Calculated properties

Se (selenium) (P3121, #152); PBE (remark: doubtful: it relaxed to a cell whose proportions differ from the given one's by over 8%); c33 70.93 GPa; c44 12.18 GPa; Poisson's ratio ν_H in the Hill approximation 0.223; longitudinal wave speed c_L in a polycrystal 2.031 km/s; shear sound speed (polycrystalline) 1.212 km/s; θ_D from elastic constants 129.3 K [experiment: C33 = 83.6 GPa (single crystal), C44 = 14.9 GPa (hexagonal, single crystal, 300 K), Poisson's ratio = 0.27 (from measured elastic constants, ultrasonic), longitudinal speed of sound = 3350 m/s, or 3.35 km/s (293 K), Debye temperature = 150 K (hexagonal, low-temperature value); Se (amorphous): transverse speed of sound = 0.96 km/s (290 K)]
SnZnPF (P4/mmm, #123); PBEsol; c33 227.8 GPa; c44 16.73 GPa; Poisson's ratio ν_H in the Hill approximation 0.333; longitudinal wave speed c_L in a polycrystal 4.423 km/s; shear sound speed (polycrystalline) 2.212 km/s; θ_D from elastic constants 281.3 K
2H-SiC (P63mc); PBEsol; c33 542.7 GPa; c44 148.6 GPa; Poisson's ratio ν_H in the Hill approximation 0.178; hardness (Vickers, empirical estimate) 27.61 GPa; longitudinal wave speed c_L in a polycrystal 12.08 km/s; shear sound speed (polycrystalline) 7.561 km/s [experiment: SiC (phase not stated): Knoop hardness = 2600 kgf/mm² (500 g load), longitudinal speed of sound = 11.82 km/s (ceramic, 293 K, sintered), transverse speed of sound = 7750 m/s, or 7.75 km/s (ceramic, ultrasonic pulse-echo); SiC (α, P63mc): Poisson's ratio = 0.14]
Cd2ZnF6 (P-3m1, #164); LDA; c33 170.6 GPa; c44 54.83 GPa; Poisson's ratio ν_H in the Hill approximation 0.399; longitudinal wave speed c_L in a polycrystal 5.196 km/s; shear sound speed (polycrystalline) 2.128 km/s; θ_D from elastic constants 316.4 K
GeSi2C3 (P3m1, #156); PBE; c33 489.9 GPa; c44 149.2 GPa
BaMg2Bi2 (P-3m1), on the lattice of BaMg2Sb2; PBE; c33 66.74 GPa; c44 26.44 GPa; Poisson's ratio ν_H in the Hill approximation 0.263; longitudinal wave speed c_L in a polycrystal 3.424 km/s; shear sound speed (polycrystalline) 1.941 km/s; θ_D from elastic constants 200.2 K
BP (boron phosphide) (P-6m2, #187); GFN1-xTB (tight binding); c33 22.85 GPa; c44 1.22 GPa
CdI2-type hafnium diselenide; optB88-vdW; c33 44.98 GPa; c44 12.11 GPa